Calculated properties

Sc6Al2O (space group Fm-3m, No. 225)
functional: HSE
maximum zone-centre vibrational frequency of the computational cell: 425.9 cm^-1
Hill-averaged Poisson ratio: 0.244
aggregate compressional wave velocity VP: 6.837 km s⁻¹
shear sound speed (polycrystalline): 3.976 km s⁻¹
Debye temperature derived from elastic moduli: 490.8 K

Al7P3As4 (space group P1, No. 1), S_As defect (site 4 of 4), 1 in 8
functional: PET-MAD-S 1.6 (machine-learned potential)
substitutional energy: -0.66 eV

CsO2Cl (space group Cmcm, No. 63), (100) slab, 16.2 Å film
functional: r²SCAN
γ_surf: 0.23 J m-2

TlSbSe2 (space group P1, No. 1)
functional: GGA-PBEsol
unit cell dimension a: 4.087 Å
unit-cell edge length b: 8.999 Å
length of lattice vector c: 12.48 Å

SbP3 (space group R3, No. 146)
functional: r2SCAN+D3(BJ)
computed band gap: 0.99 eV

Cu2In2TeSeS2 (space group P1, No. 1)
functional: GGA-PBEsol
energy relative to the composition-weighted average of CuInSeS and CuInTeS in their P1 forms: 4.615 meV per atom

CaAg4ZnGa2 (space group R-3m), (10-10) surface, 5.1 Å film
functional: GGA-PBEsol
E_vac − EF: 3.89 eV

ilmenite-type ZnTiO3, Y_Ti defect, 1 in 8
functional: r²SCAN
unit cell dimension a: 5.145 Å
length of lattice vector c: 13.86 Å
mean dopant–neighbour distance over the 6 closest atoms: 2.238 Å
relative change in mean atomic volume: 2.282 %

Ca3TeO6 (space group P21/c), Cd substituting for Ca (6-fold site), 1 in 12
functional: optPBE-vdW
computed largest energy gap near the Fermi level: 3.257 eV
computed energy of the lowest unoccupied state relative to the highest occupied state: 3.257 eV

SnC5Si2 (space group I-4, No. 82)
functional: revTPSS
remark: doubtful: it includes the strain energy of another functional's geometry
ΔHf: 0.43 eV/atom

Sr4Pt3Ga (space group Pmm2, No. 25), Vac_Sr^{×} defect (next to 2 Ga and 5 Pt), 32-atom cell, from the pure elements
functional: GGA-PBEsol
energy of formation: 1.95 eV

C14 NbCo2 (space group P63/mmc), Ta substituting for Nb, 1 in 12
functional: BEEF-vdW
remark: doubtful: it includes the strain energy of another functional's geometry
substitutional energy: -0.16 eV

Au2PdSn (space group I-4m2, No. 119)
functional: LDA
remark: doubtful: it includes the strain energy of another functional's geometry
ΔHf: -0.21 eV/atom

Ti5Mo3Al4N4 (space group P3m1, No. 156), Ga_Al defect (site 3 of 4), 8.33% Ga
functional: r²SCAN
near-Fermi-level density of states (DOS, window half-width ≈ 0.4 eV): 0.520 states/eV per atom

Fe2CoNi2 (space group R-3m, No. 166), (10-11) slab, 8.5 Å film
functional: GGA-PBEsol
remark: doubtful: the cells may differ in a second way, such as a distortion that only some of them made, so their differences needn't come from the stated change
γ_surf: 2.77 J m-2

Ti3O4 (space group I4/mmm, No. 139), S_O defect (4-fold site), 1 in 20
functional: GGA-PBEsol
near-Fermi-level density of states (DOS, window half-width ≈ 0.4 eV): 0.400 states/eV per atom

LaAgSe2O8 (space group P-3m1, No. 164)
functional: GGA-PBEsol
cell volume per atom: 16.2 Å^3/atom

Mg4In5Ga, (001)-oriented film, about 14 Å thick (on the ordered crystal's own axes), with Pb for the outermost In
functional: r²SCAN
E_vac − EF: 3.85 eV

GeP (space group R-3m), sheet, 1 layer
functional: r2SCAN+D3(BJ)
electron affinity (EA): 4.41 eV

In5AlP5As (space group Cm), neutral Al-on-In antisite (site 5 of 5), 36-atom cell
functional: HISS+SOC
computed largest energy gap near the Fermi level: 1.937 eV
computed energy of the lowest unoccupied state relative to the highest occupied state: 1.937 eV

LaAg2Si2 (space group I4/mmm, No. 139), (100) slab, 4.3 Å film
functional: SCAN+rVV10
computed band gap: 0.00 eV

Nb4N3 (space group Fmmm, No. 69)
functional: HSEsol
near-Fermi-level density of states (DOS, window half-width ≈ 0.4 eV): 0.304 states/eV per atom

triclinic CuWO4
functional: HISS
remark: not the ground state
computed energy of the lowest unoccupied state relative to the highest occupied state: 3.875 eV
maximum local spin moment: 0.814 μ_B
measured: ordered moment = 0.67 μB (triclinic cuproscheelite, for Cu)

Ti2In2N (space group R-3m, No. 166), (10-11) slab, 8.1 Å film
functional: r2SCAN+rVV10
remark: doubtful: it includes the strain energy of another functional's geometry
γ_surf: 1.91 J m-2

Ba2TaS2Se2 (space group I4/mmm, No. 139)
functional: r²SCAN
near-Fermi-level density of states (DOS, window half-width ≈ 0.4 eV): 0.371 states/eV per atom

Sr2Pt2In (space group C2/c), (100) surface, 14.9 Å film
functional: r2SCAN+D3(BJ)-ATM
computed band gap: 0.00 eV

Ni3Sb (space group Pm-3n, No. 223)
functional: GGA-PBEsol
remark: doubtful: the average over energy may be far from the value at the Fermi level itself, and can even change the other way
near-Fermi-level density of states (DOS, window half-width ≈ 0.4 eV): 1.157 states/eV per atom

Ag2AlBSe4 (space group I-4), (100) surface, 14.4 Å film
functional: r²SCAN
electron affinity (EA): 4.74 eV

ZrSe (space group P4/nmm)
functional: r²SCAN
unit cell dimension a: 3.653 Å
length of lattice vector c: 6.259 Å
crystallographic density Dx: 6.768 g/cc
mean NN distance: 2.744 Å
average distance from Se to its 6 nearest neighbors: 2.872 Å

Nb3Au2 (space group I4/mmm, No. 139), W_Nb defect (next to 2 Au and 12 Nb), 16.7% W
functional: LDA (VWN)
near-Fermi-level density of states (DOS, window half-width ≈ 0.4 eV): 0.606 states/eV per atom

Ru7Co3 (space group P-6m2, No. 187), Ga_Co defect (site 2 of 2), 11.1% Ga
functional: r²SCAN
near-Fermi-level density of states (DOS, window half-width ≈ 0.4 eV): 0.905 states/eV per atom
spin polarisation in the vicinity of the Fermi level: -10.81 %
net μ_spin per cell: 13.38 μ_B
maximum local spin moment: 1.789 μ_B

Zr5Ta3C4 (space group Cm, No. 8)
functional: MS-PBEl
remark: doubtful: the cell and its end members may not have kept one structure
energy relative to the composition-weighted average of Ta2C and Zr2C in their P-3m1 forms: 44.12 meV per atom